Calculated properties

Crystal, Symmetry, Case, measured, Theory, Remark, Result
AgCu3Ni2Al2, Pmm2, -, -, r²SCAN+rVV10, -, N(E) within ~0.4 eV of EF 0.441 states/eV per atom
D022 NbGa3, -, -, a = 3.803 Å, PBE, -, unit-cell parameter a 3.825 Å; lattice parameter c 8.796 Å; D_calc 7.796 g/cm³; mean nearest-neighbour distance 2.705 Å; average distance d_avg from Nb to the 12 nearest atoms 2.844 Å
GeNbCSn, P3m1, -, -, PET-MAD-S 1.6 (machine-learned potential), doubtful: it relaxed to a cell whose proportions differ from the given one's by over 8%, cell volume per atom 19.0 A^3/atom
Pb2CSn, P6_3mc, -, -, TPSS, doubtful: it includes the strain energy of another functional's geometry, ΔEf 0.83 eV atom⁻¹
Co2PdPtNi2, P3m1, 1 + 1 superlattice, -, LDA, -, net spin moment 0.90 μ_B/atom
HfTiV2C2N2, P4/mmm, 2 + 2 superlattice, -, SCAN, -, N(E) within ~0.4 eV of EF 0.573 states/eV per atom
Co2NiCu, P2/m, -, -, LDA, -, N(E) within ~0.4 eV of EF 1.255 states/eV per atom; spin polarization ratio near the Fermi energy -60.99 %; maximum site-projected spin moment 1.568 μB
Pb2SiGeC4, P3m1, 2 + 2 superlattice, -, HSE06@PBE, -, theoretical band gap Eg 1.01 eV
Sn2Pb2SSe3, Pm, 4 + 4 superlattice, -, rev-vdW-DF2, -, D_calc 6.861 g/cm³; mean nearest-neighbour distance 2.851 Å; unit-cell parameter a 4.362 Å; unit-cell parameter b 4.256 Å; lattice parameter c 24.01 Å; angle β between the conventional lattice vectors a and c 90.07 °
ordered AlSb0.5As0.5, P-4m2, 1 + 1 superlattice, -, PBE, -, cell volume per atom 26.8 A^3/atom
SnGeO4, P-421m, -, -, rigid-ion Morse (force field), -, cell volume per atom 10.6 A^3/atom
Co3SiGe, P3m1, 2 + 2 superlattice, -, PBEsol, -, N(E) within ~0.4 eV of EF 1.031 states/eV per atom; spin polarization ratio near the Fermi energy -31.32 %; maximum site-projected spin moment 0.780 μB
Cs2SnGeBr6, P4/mmm, 2 + 2 superlattice, -, PET-MAD-S 1.6 (machine-learned potential), -, cell volume per atom 36.8 A^3/atom
In3GaTe2S2, P3m1, -, -, PBE+D3(BJ), -, hole eff. mass (directional harmonic avg.) 0.225 m_e
HfSeTe, -, "2D sheet, two layers, turned 180°, Te over Te", -, PBE, -, N(E) within ~0.2 eV of EF 0.208 states/eV per atom
chalcopyrite CdGeAs2, -, -, -, r2SCAN, -, cell volume per atom 25.3 A^3/atom
Li2BaSi, Pmmn, -, -, r2SCAN, -, N(E) within ~0.4 eV of EF 0.125 states/eV per atom
HfSe2, -, "2D sheet, two layers, turned 180°, Se over Hf", -, optB86b-vdW, -, electron affinity (EA) 5.72 eV
HfFeNi, P-4m2, 2 + 2 superlattice, -, PBE, -, D_calc 11.63 g/cm³; mean nearest-neighbour distance 2.581 Å; unit-cell parameter a 4.895 Å; lattice parameter c 6.984 Å; average distance d_avg from Ni to the 6 nearest atoms 2.461 Å; average distance d_avg from Fe to the 6 nearest atoms 2.449 Å
gray antimony (Sb), -, -, volume 30.20 Å³/atom (diffraction), PBE, -, cell volume per atom 31.9 A^3/atom
WSeTe, -, 2D sheet, -, vdW-DF-C09, doubtful, electron affinity (EA) 4.08 eV
Sr2ScReO6, Fm-3m, -, -, WC, doubtful, net spin moment 0.06 μ_B/atom
InMnO3, P6_3/mmc, -, "InMnO3 (P63cm): ordered moment 3.25 μB (for Mn, at 1.5 K, by neutron diffraction, on a powder)", RPBE, not the ground state, N(E) within ~0.4 eV of EF 0.161 states/eV per atom; spin polarization ratio near the Fermi energy 23.76 %; maximum site-projected spin moment 3.540 μB
InSe, -, "2D sheet, two layers, turned 180°, Se over a hollow", -, PBEsol, -, electron affinity (EA) 4.49 eV
TiNbSiGe, Pmm2, -, -, r2SCAN, -, N(E) within ~0.4 eV of EF 0.540 states/eV per atom
SbAsS2I2, P2_1/m, 2 + 2 superlattice, -, PBE+D3(BJ), -, hole eff. mass (directional harmonic avg.) 0.522 m_e
MnBi2Te4, -, "sheet, two layers, parallel, Te over a deeper Te", -, vdW-DF-cx, -, maximum site-projected spin moment 4.289 μB
AlAg, P4/nmm, 2 + 2 superlattice, AlAg (R-3m): volume 17.18 Å³/atom (diffraction), PET-OMAD-S (machine-learned potential), -, cell volume per atom 16.2 A^3/atom
AlInB2Sb4, P-4m2, 2 + 2 superlattice, -, r2SCAN, -, theoretical band gap Eg 0.00 eV
VTaC2, R-3m, -, -, PBE, -, cell volume per atom 10.2 A^3/atom
L10 PdPt, P4/mmm, 1 + 1 superlattice, -, PBEsol, -, "free-carrier plasma energy averaged over all directions 7.789 eV; in-plane Drude plasma frequency 7.927 eV; intraband plasma energy for polarisation parallel to the c axis 7.505 eV; product of resistivity and electron mean free path, averaged over directions 4.087 10⁻¹⁶ Ω m²; bulk resistivity × MFP, basal plane 3.990 10⁻¹⁶ Ω m²; c-axis resistivity–mean free path product 4.294 10⁻¹⁶ Ω m²"
ZrMoGe2Si2, Amm2, -, -, r2SCAN, -, theoretical band gap Eg 0.00 eV